Simulation summary

According to GAM, V4Pd4AgAu3 (C2) (+1% biaxial strain in the (001) plane) has a calculated band gap Eg of 0.00 eV.
According to HSE06+D3(BJ), trigonal S2Se2Te2Zr3 (#156) (P3m1 order with 17% unlike pairs) has a calculated band gap Eg of 0.00 eV.
At the hybrid DFT (HSE06) level, trigonal GeMoSi (#153) shows a calculated band gap Eg of 0.52 eV.
At the HLE17 level, orthorhombic NOSb (#24) (-4.5% uniaxial strain along [001], other dimensions held) shows a calculated band gap Eg of 1.71 eV.
At the DFT (r2SCAN) level, orthorhombic CoNi3Si4V4 (#25) shows a calculated band gap Eg of 0.00 eV.
According to hybrid DFT (HSE06), tetragonal Ba2BiN6Sc (#123) (+0.8% uniaxial strain along [110]) has a calculated band gap Eg of 0.00 eV.
At the r2SCAN+rVV10 level, monoclinic F2MnS6 (#12) (spins alternating (010) planes) shows a calculated band gap Eg of 1.68 eV.
Experimentally, PbSe0.5Te0.5 (alloy, Fm-3m) has a band gap of 0.3 eV (300 K, optical gap). According to DFT (LDA), tetragonal ordered PbSe0.5Te0.5 (#123) (remark: doubtful: the gap is so narrow that the bands may be crossed or inverted) has a calculated band gap Eg of 0.06 eV.
According to HISS, monoclinic La8Pt2S3Se2Te (#12) (-2.25% biaxial strain in the (100) plane, other dimensions held) has a calculated band gap Eg of 0.00 eV.
According to OFR2, ScAgGa (P-6m2) has a calculated band gap Eg of 0.00 eV.
According to HISS+SOC, monoclinic C6H8As2 (#14) (at 2 GPa) has a calculated band gap Eg of 1.88 eV.
As measured, unstrained Bi2Cl8Hg3S2 (C2/m) has a band gap of 3.26 eV (optical measurement). At the DFT (LDA) level, monoclinic Bi2Cl8Hg3S2 (#12) (+0.8% biaxial strain in the (100) plane) shows a calculated band gap Eg of 2.88 eV.
According to DFT (r2SCAN), Fe2MnNi5 (Pmmm) has a calculated band gap Eg of 0.00 eV.
At the DFT (PBEsol) level, monoclinic CaCd2S3 (#12) (on the lattice of CaMg2S3) shows a calculated band gap Eg of 1.65 eV.
According to HSE12s, tetragonal Bi2FeO6Ru (#123) (at 20 GPa) has a calculated band gap Eg of 0.00 eV.
At the HSE06+D3(BJ) level, triclinic HfSe2Sn2Te6Ti (#1) shows a calculated band gap Eg of 0.00 eV.
At the DFT (r2SCAN) level, orthorhombic CuHfPb (#62) (+2% biaxial strain in the (100) plane, other dimensions held) shows a calculated band gap Eg of 0.00 eV.
In experiments on unstrained CuGaSe4Sn (tetragonal), the band gap is 1.42 eV. According to hybrid DFT (HSE06), tetragonal CuGaSe4Sn (#82) (-2% biaxial strain in the (001) plane) has a calculated band gap Eg of 1.50 eV.
According to LDA+SOC, Co3Ni (R-3m) (+3% biaxial strain in the (0001) plane) has a calculated band gap Eg of 0.00 eV.
At the evGW@r2SCAN level, Ga5N2P2As (Imm2) (+1% uniaxial strain along [010]) shows a calculated band gap Eg of 1.61 eV.
According to HSE06+D3(BJ), monoclinic C6H8N2O2 (#14) (at 4 GPa) has a calculated band gap Eg of 2.99 eV.
At the DFT (r2SCAN) level, MgLa3O (Pm-3m) (at 1 GPa) shows a calculated band gap Eg of 0.00 eV.
According to DFT (LDA), cubic GeOs3 (#221) has a calculated band gap Eg of 0.00 eV.
According to DFT (r2SCAN), rhombohedral SSe3Sn5Te (#160) has a calculated band gap Eg of 0.27 eV.